First-principles data

| formula | symmetry | case | method | result | experiment |
|---|---|---|---|---|---|
| B4C3 | R-3m | - | DFT-PBEsol | D_calc 3.007 g cm⁻³; mean nearest-neighbour distance 1.611 Å; unit cell dimension a 2.702 Å; unit cell dimension c 20.78 Å; average distance from the B site to its 4 nearest neighbors 1.683 Å | - |
| SiGe | P-3m1 | - | Tersoff (force field) | average volume per atom 21 Å³ per atom | - |
| HfZrMo2N4 | P4/mmm | - | DFT-PBEsol | D_calc 10.01 g cm⁻³; mean nearest-neighbour distance 2.193 Å; unit cell dimension a 3.115 Å; unit cell dimension c 8.847 Å; average distance from the Mo site to its 6 nearest neighbors 2.206 Å | - |
| CdSe | P63/mmc | - | rSCAN | relative energy vs. the sphalerite-type polymorph 143.9 meV/atom | - |
| TiSi | Fm-3m | - | DFT (LDA) | DOS near E_F (about ±0.2 eV) 0.300 states/eV per atom; mean Fermi speed 3.578 10⁵ m/s | - |
| YNi2Si2 | I4/mmm | - | rSCAN | average volume per atom 15 Å³ per atom | volume 14.97 Å³/atom (diffraction) |
| antifluorite K2Te | - | +2% biaxial strain in the (001) plane, other dimensions held | DFT-PBE | total energy per atom referenced to zero strain 3.459 meV/atom; average in-plane normal stress (+ tensile, − compressive) 0.603 GPa | - |
| LiAsF6 | R-3 | - | DFT-PBEsol | bulk modulus B_0 18 GPa | - |